First-principles data

Q: What does r²SCAN give for cubic Mo$_{3}$V [Fm$\bar{3}$m] (at 7.5 gigapascals)?
A: The cell volume per atom is 14.6 Å³/atom.

Q: What does HSE give for trigonal ZnLiNaTe$_{2}$ [P3m1]?
A: The cell volume per atom is 26.5 Å³/atom.

Q: What does r2SCAN+rVV10 give for orthorhombic Ta$_{2}$NaAgO$_{6}$ [Amm2]?
A: The cell volume per atom is 12.3 Å³/atom.

Task: estimate the GGA-PBEsol result for RhGa [P213] (-2% biaxial strain in the (001) plane).
Answer: cell volume per atom 13.6 Å³/atom
As measured, unstrained RhGa (Pm-3m) has a volume of 13.55 Å³/atom (diffraction).

Q: What does GGA-PBEsol give for monoclinic Al$_{3}$Ga$_{3}$ScN$_{7}$ [Cm] (uniaxial strain ∥ [010]: -1.5%)?
A: The cell volume per atom is 11.3 Å³/atom.

Q: What does PET-OMAD-S (machine-learned potential) give for orthorhombic Sn$_{2}$PbCaTe$_{4}$ [Imma] (Imma-ordered, unlike-pair fraction 46%)?
A: The cell volume per atom is 32.1 Å³/atom.

Task: estimate the r²SCAN result for hexagonal Ga$_{3}$Ru$_{2}$Ti$_{3}$ [P$\bar{6}$2m].
Answer: cell volume per atom 15.6 Å³/atom

Q: What does MACE-MPA-0 (machine-learned potential) give for GeTi4C4Sn [I-4]?
A: The cell volume per atom is 15.3 Å³/atom.

Task: estimate the r²SCAN result for monoclinic MnMoCl$_{5}$ [C2/c].
Answer: cell volume per atom 26.8 Å³/atom

Task: estimate the GGA-PBEsol result for CuZrP2 [P4/nmm].
Answer: cell volume per atom 14.6 Å³/atom

Q: What does r²SCAN give for trigonal Ca$_{2}$TeF$_{2}$ [P$\bar{3}$m1] (-1% (11$\bar{2}$0) biaxial strain)?
A: The cell volume per atom is 20.6 Å³/atom.

Task: estimate the GGA-PBEsol result for hexagonal SnInCa [P6$_{3}$/mmc].
Answer: cell volume per atom 26.0 Å³/atom